Simulation summary

[PET-OMat-S (machine-learned potential)] MnCrCo2Ge2 [C2/m]: volume = 12 Å3/atom
[PET-OMAD-S (machine-learned potential)] InGaSe3 [Cc]: lowest optical phonon frequency at Γ (imaginary shown as negative) = 40.55 1/cm
[r²SCAN] Nb₁₄RuPt [Cmmm, no. 65], neutral vacant Nb site (site 2 of 6), 32-atom supercell: average outward relaxation of the first-neighbor shell around the defect = -0.049 Å, max. displacement of host atoms = 0.061 Å
[LDA] Y₄RuIr [C2/c, no. 15], neutral vacant Y site (12-fold site), 24-site supercell, all Δμ = 0 relative to the elemental phases (remark: doubtful: it includes the strain energy of another functional's geometry): energy of formation = 2.9 eV
[GGA-PBEsol] ScCoAl₅ [P4/mmm, no. 123], Mn replacing Co, 1 out of 4: substitution energy = 1.2 eV
[HSE] Sr₂V₂O₇ [C2/m, no. 12]: calculated direct band gap = 5.204 eV [experiment: Sr2V2O7 (P-1): band gap 2.97 eV (powder, UV-visible absorption edge)]
[r²SCAN] Th₃P₄ [I4̄3d, no. 220]: lattice parameter a = 8.675 Å [experiment: a = 8.6 Å (Th3P4 type)]
[PBEsol+DMFT] BaCuTeO₆ [P312, no. 149]: calculated E_gap = 0.0 eV
[rVV10] In₃Te₄ [R3̄m, no. 166], Ti replacing In (site 2 of 2), 1 out of 12: D(E) averaged from about 0.4 eV below to about 0.4 eV above E_F = 0.390 states/eV per atom
[SCAN+rVV10] MgHfIr₂ [P4/mmm, no. 123], (110) slab, 9.1-Å-thick slab (remark: doubtful: it includes the strain energy of another functional's geometry): surface formation energy = 2.6 J/m2
[SevenNet-0 (machine-learned potential)] EuZn [P4/mmm, no. 123], neutral Eu on the Zn site, zinc-rich, 32 atoms/cell: energy of formation = 1.6 eV
[PET-OMat-S (machine-learned potential)] Co₃Pd [I4/mmm, no. 139]: shear modulus (VRH average) = 77.68 GPa, VRH Young's modulus = 200.2 GPa, stiffness matrix element C11 = 213.8 GPa, stiffness matrix element C12 = 133.9 GPa, stiffness matrix element C13 = 123.6 GPa, stiffness matrix element C33 = 232.5 GPa
[r²SCAN] TiRhPtZn [I4̄m2, no. 119], (100) slab, 6.0-Å-thick slab: mean nearest-neighbor separation = 2.593 Å, film thickness t from the outermost nuclear positions = 4.457 Å, minimum nearest-neighbour distance = 2.516 Å
[N12-SX] CsMgInAs₂ [C2/m, no. 12], (010) slab, 8.8-Å-thick slab: valence band maximum below the vacuum level = 3.8 eV
[PBE0@PBE] BiBr₃ [P2₁/c, no. 14], 2D form, number of layers: 1: calculated E_gap = 4.5 eV
[HSE] MnTe2S6 [C2/m], sheet, 1 layer: magnetic moment per atom = 0.3 Bohr magnetons per atom